HfTiC2 in R-3m, neutral carbon monovacancy, 28-atom supercell | PBE | mean outward displacement of first-shell atoms from the defect site: 0.095 angstrom | largest displacement of a host atom: 0.136 angstrom
purple plague (AuAl2) in Fm-3m, gold-site zinc, sublattice concentration 1/16 | r2SCAN+D3(BJ) (remark: doubtful) | substitution energy E_sub: 1.29 eV
HfSnO4 in P21/m | SevenNet-0 (machine-learned potential) | ΔEf: -2.56 eV/atom
bcc tantalum metal, neutral interstitial oxygen, 32-atom supercell, elemental reference states | vdW-DF-cx (remark: doubtful: it includes the strain energy of another functional's geometry) | ΔEf: -4.18 eV
SnGeBi4Te8 in C2/m, two-dimensional structure, 2L | LDA | computed direct band gap: 0.507 eV
GeSiO4 in I41md, (110) surface, 6.5 Å film | PBE0@PBE | VBM depth below vacuum: 10.24 eV
GaAlAsBi(11-20) surface in R3m, slab thickness = 6.5 Å | PBE (remark: doubtful) | density of states N(E) averaged over approximately EF ± 0.2 eV: 0.110 states/eV per atom
C2Si3 in Cm, B substituting for Si (site 2 of 6), 16.7% B | GFN1-xTB (tight binding) | density of states N(E) averaged over approximately EF ± 0.4 eV: 0.188 states/eV per atom
TaSiC2 in P3m1, neutral carbon monovacancy (site 4 of 6), 36-atom supercell | PBE | mean outward displacement of first-shell atoms from the defect site: 0.267 angstrom | largest displacement of a host atom: 0.541 angstrom
ZrNb2(010) surface in Fmmm, slab thickness = 4.9 Å | r2SCAN+SOC | vacuum work function: 4.41 eV
rutile titania in P42/mnm | LAK (remark: doubtful: it includes the strain energy of another functional's geometry) | ΔEf: -3.41 eV/atom; vs expt.: formation enthalpy = -944 kJ/mol (rutile, 298 K)
ZrPtSe3Te in P3m1, neutral Se vacancy (site 2 of 3), 24-atom cell | LAK | density of states N(E) averaged over approximately EF ± 0.4 eV: 0.245 states/eV per atom
Mo2SSe3 in P3m1, selenium-site antimony (site 1 of 3), sublattice concentration 1/12 | PBE+D3(BJ) | substitution energy E_sub: 1.91 eV
VSeO4 in P21/c, neutral oxygen monovacancy (next to 1 Se and 2 V), 48-atom supercell, elemental reference states | r2SCAN+D3(BJ) (remark: doubtful: it includes the strain energy of another functional's geometry) | ΔEf: 3.77 eV
MgCdTe2 in P3m1, tellurium-site bismuth (next to 3 Cd and 1 Mg), sublattice concentration 1/18 | r2SCAN | net spin magnetic moment per cell: 0.999 μB | maximum local spin moment: 0.251 μB
Bi7AsSe4 in P3m1, neutral As-on-Bi antisite (site 2 of 7), 36-atom cell, from the pure elements | r2SCAN (remark: doubtful: it includes the strain energy of another functional's geometry) | ΔEf: 0.10 eV
MnAl (manganese aluminum) in P4/mmm | PBEsol | cell length a: 2.733 angstrom | unit cell dimension c: 3.434 angstrom | mass density: 5.303 g/cm^3 | mean nearest-neighbour distance: 2.585 angstrom | min. internuclear distance: 2.585 angstrom; vs expt.: a = 2.773, c = 3.608 Å (powder, synchrotron X-ray diffraction); MnAl (τ (L1_0), P4/mmm): density = 5.2 g/cm³
SnSiO4(110) surface in C2221, slab thickness = 15.3 Å | HSE06@PBE | computed direct band gap: 4.661 eV
Au5Ag(110) surface in C2/m, slab thickness = 5.4 Å | EAM (force field) | surface energy γ: 1.16 J m-2
gamma-indium monoselenide, two-dimensional structure, 2L | PBE+D3(BJ) | VBM depth below vacuum: 5.63 eV
chalcopyrite silver thiogallate in I-42d | LDA | computed band-gap energy: 0.62 eV; vs expt.: band gap = 2.56 eV
Hf3InN4 in Pm-3m, hafnium-site scandium, sublattice concentration 1/24 | PBEsol (remark: doubtful) | density of states N(E) averaged over approximately EF ± 0.4 eV: 0.348 states/eV per atom
TiP in P63/mmc, (11-20) surface, 3.5 Å film | PBEsol | mean nearest-neighbour distance: 2.374 angstrom | film thickness (nucleus to nucleus): 2.287 angstrom | min. internuclear distance: 2.373 angstrom
Ba3Cd2Sb4 in C2/m, (010) surface, 9.9 Å film | TPSS (remark: doubtful) | vacuum work function: 3.29 eV
Li2Sn5 in P4/mbm, lithium-site gallium, sublattice concentration 1/8 | PBEsol (remark: doubtful) | substitution energy E_sub: 1.05 eV
Al2SbAs in Pmc21 | PBE | mean atomic volume: 26.7 Å3/atom
In4GaSbAs4 in Imm2 | PBEsol+D3(BJ) | mean atomic volume: 27.9 Å3/atom
GeSb2STe3 in R3m | LDA | K0: 46 GPa
SnGeSb4Te8 in Cm, two-dimensional structure, number of layers: 1 | rVV10 | energy of cleavage: 0.46 J m-2
S-phase MgCuAl2(001) surface, slab thickness = 3.6 Å | r2SCAN | density of states N(E) averaged over approximately EF ± 0.2 eV: 0.760 states/eV per atom
Au3CuIn2, thin film exposing the (110) face, thickness of about 8 Å, with substitution of the outermost In by Sn | LDA | computed band-gap energy: 0.00 eV
B1 scandium monoselenide(001) surface, slab thickness = 16.2 Å | r2SCAN | density of states N(E) averaged over approximately EF ± 0.2 eV: 0.608 states/eV per atom